With PET-MAD-S 1.6 (machine-learned potential), we obtain for tetragonal Pd8PI (space group P-4) a volume of 16.4 Å³/atom.
With DFT (PBEsol), we obtain for cubic Ga3AlN4 (space group P-43m) (+1% uniaxial strain along [111], other dimensions held) a static dielectric constant of 10.0.
Calculations on tetragonal HfZrO4 (HZO) (space group P-4m2) with DFT (PBE) yield an elastic constant C33 of 261.6 GPa, an elastic constant C44 of 5.21 GPa and a Poisson's ratio (Hill average) of 0.381.
Calculations on a sheet of Al5InTe3Se3 with DFT (PBEsol) yield a computed band gap of 1.76 eV.
With PBE0@PBE, we obtain for monoclinic Ge3Sb2S3Te3 (space group Cm) (+1.5% biaxial strain in the (100) plane, other dimensions held) a computed band gap of 1.30 eV.
Calculations on CuIn2SnO6 (space group P-6m2) (on the lattice of CdIn2SnO6) with r2SCAN meta-GGA yield a density of states within about 0.2 eV of the Fermi level of 0.102 states/eV per atom and a largest spin moment on one atom of 0.771 μB.
With Stillinger-Weber (force field), we obtain for trigonal CdZn3S4 (space group P3m1) (-0.75% biaxial strain in the (10-10) plane) a volume of 20.8 Å³/atom.
Calculations on orthorhombic TaMoC2 (space group Pmm2) (on the lattice of WMoC2) with DFT (PBE) yield a density of states within about 0.2 eV of the Fermi level of 0.584 states/eV per atom and a mean Fermi velocity of 3.900 10⁵ m/s.
Calculations on hexagonal Na2Se (sodium selenide) (space group P6_3/mmc) with PBE+D4 yield a shear modulus (Hill average) of 8.98 GPa, a Young's modulus (Hill average) of 24.23 GPa, an elastic constant C11 of 47.15 GPa, an elastic constant C12 of 39.70 GPa and an elastic constant C13 of 13.52 GPa.
Calculations on trigonal HfZr2CN2 (space group P3m1) (-1.2% uniaxial strain along [0001]) with DFT (PBEsol) yield a volume of 11.9 Å³/atom.
Measurements on Si0.5Ge0.5 (diamond-type random alloy, Fd-3m) find a highest zone-centre phonon of 490 cm⁻¹ (film, 300 K, Raman scattering). Calculations on wurtzite SiGe (space group P6_3mc) (-4.5% uniaxial strain along [11-20], other dimensions held) with Tersoff (force field) (remark: without LO-TO splitting) yield a highest zone-center phonon frequency of 483 cm-1.
Calculations on body-centered tetragonal zinc oxide (+1% biaxial strain in the (001) plane) with DFT (PBE) yield a strain normal to the (001) plane of -0.959 %.
Experiment gives AlP (F-43m) a bulk modulus of 95 GPa. With GFN1-xTB (tight binding), we obtain for rock-salt aluminum phosphide (space group Fm-3m) a bulk modulus of 88 GPa.
Calculations on orthorhombic NbW2ReS8 (space group Pmm2) (-0.8% biaxial strain in the (010) plane) with r2SCAN+D3(BJ) yield a density of states within about 0.4 eV of the Fermi level of 0.341 states/eV per atom, an energy relative to the unstrained cell of 2.204 meV/atom and a mean in-plane stress, positive in tension of -2.187 GPa.
With PBE+D3(BJ), we obtain for hexagonal GaS (gallium(II) sulfide) (space group P6_3mc) (+1.12% shear strain between [1-100] and [11-20]) a mean distance to the nearest neighbour of 2.338 Å, a shortest distance from S to its first shell of neighbours of 2.338 Å and a longest distance from S to its first shell of neighbours of 2.345 Å.
With r2SCAN meta-GGA, we obtain for rhombohedral GaInO3 (space group R32) (+0.75% uniaxial strain along [0001]) a mean electron effective mass of 0.21 m_e.